DFT results

* In4Al3P6Sb [Cm], +4.5% shear strain between [001] and [010]: DFT-HSE06 calculated min. direct gap 1.727 eV, elastic strain energy 7.266 meV/atom, shear stress τ 2.118 GPa
* LuPd4In [F-43m], at the lattice parameters of LuCu4In: AM05 calculated band gap Eg 0.00 eV
* MgSc3Ag2 [P4/mmm]: DFT-r2SCAN formation energy -0.20 eV per atom
* Ca4TeSF4 [C2/m]: DFT-r2SCAN (remark: without LO-TO splitting) highest optical phonon frequency at Γ 350 cm⁻¹
* MnCdZnO3 [P-3m1]: DFT-HSE06 (remark: not the ground state) largest single-site spin moment (m_max) 4.457 Bohr magnetons
* Mg2ZrTi [P4mm]: OFR2 formation energy 0.02 eV per atom
* Pb2AlNbO6 [P4/mmm]: PBE0 calculated band gap Eg 2.49 eV
* alpha-titanium, +2.4% biaxial strain in (10-10), no Poisson relaxation: vdW-DF calculated band gap Eg 0.00 eV; vs measured: unstrained Ti (P63/mmc): band gap 0 eV (a metal, no gap)
* Ca2InSbO6 [C2/m]: DFT-HSE06 lowest zone-center optical phonon frequency (negative if imaginary) 61.45 cm⁻¹
* GaAl3N2P2 [Pm], +3% uniaxial strain parallel to [001]: DFT-HSE06 calculated band gap Eg 1.32 eV
* ScSbSe [P4/nmm]: rSCAN calculated band gap Eg 0.00 eV
* Hg2SSe [P3m1]: DFT-r2SCAN formation energy -0.23 eV per atom
* InGa5P6 [Pmm2]: DFT-r2SCAN direction-averaged hole mass mh (harmonic mean) 0.265 m_0
* SrInSiH [P3m1]: MGGAC average electron effective mass 0.28 m_0
* Ra2ZnWO6 [Fm-3m]: DFT-r2SCAN (remark: without LO-TO splitting) highest optical phonon frequency at Γ 779 cm⁻¹
* ZrNiGe half-Heusler, ε_biax = +1.5% in the (001) plane: GW (G0W0 from HSE06) calculated band gap Eg 1.22 eV